Computed values

| crystal | space group | system | functional | remark | result | expt. |
|---|---|---|---|---|---|---|
| rhombohedral Co8Nb3Ta | No. 160 | under biaxial strain of +3% in the (0001) plane, other dimensions fixed | PBEsol | - | N(E) within ~0.4 eV of EF 1.594 states/eV per atom; energy difference ΔE with respect to the unstrained lattice 39.80 meV per atom; average of the two in-plane principal stresses (tension taken as positive) 15.96 GPa | - |
| Sc2TeSe | P3m1 | -1.5% uniaxial strain along [1-100] | r²SCAN | - | N(E) within ~0.4 eV of EF 0.543 states/eV per atom | - |
| NbP | I41md | at 6 GPa | PET-OMAD-S+D3(BJ) (machine-learned potential) | - | V/N 14.6 Å3/atom | - |
| cubic perovskite rubidium trifluorozincate | No. 221 | - | PBEsol | - | computed energy gap 3.72 eV | - |
| hexagonal Mo2W2TaC5 | No. 187 | P-6m2-ordered, unlike-pair fraction 7% | revPBE | doubtful: it includes the strain energy of another functional's geometry | E_form -0.20 eV per atom | - |
| tetragonal Al3GaNi4 | No. 123 | - | PBE | - | computed energy gap 0.00 eV | - |
| hexagonal Al5Nb | No. 182 | - | r²SCAN | - | V/N 16.0 Å3/atom | - |
| C15 Bi2K | - | biaxial ε∥ = +2.4%, (001) plane | r²SCAN | doubtful: the k-mesh, or the interpolation on it, may be too coarse | energy difference ΔE with respect to the unstrained lattice 0.163 meV per atom; average of the two in-plane principal stresses (tension taken as positive) 0.454 GPa | - |
| LiNbO3-type ZnGeO3 | R3c | +2% biaxial strain in the (10-10) plane | HSE06@PBE | - | computed smallest valence-to-conduction band gap at the same k-point 2.674 eV | - |
| orthorhombic Ni2FeMn | No. 47 | under biaxial strain of +2% in the (100) plane, other dimensions fixed | PBE | - | computed energy gap 0.00 eV | - |
| rhombohedral Sc4YN5 | No. 166 | - | PBE | without LO-TO splitting | highest optical phonon frequency at Γ 611 cm^-1 | - |
| rock-salt rubidium bromide | No. 225 | external pressure of 3 GPa | r²SCAN | - | computed energy gap 5.30 eV | RbBr (Fm-3m) at ambient pressure: optical gap 6.6 eV (lowest absorption peak) |
| Co6Pd | C2/m | -3% biaxial strain in the (100) plane | PBEsol | - | V/N 10.8 Å3/atom | - |
| VWTe4 | - | atomically thin sheet | PET-OMat-S (machine-learned potential) | - | average in-plane Young's modulus Y2D 65.15 N/m | - |
| L10 iron platinum | - | - | PBE | - | N(E) within ~0.2 eV of EF 0.669 states/eV per atom; mean carrier speed at the Fermi energy 5.058 10⁵ m/s; electron spin polarization in an energy window around EF -41.16 %; largest atomic spin magnetic moment 2.923 μB | ordered moment 2.8 μB (for Fe, by neutron diffraction, on a bulk sample) |
| cubic Co7Ti4Ge6 | No. 229 | - | PBEsol | - | N(E) within ~0.4 eV of EF 0.634 states/eV per atom | - |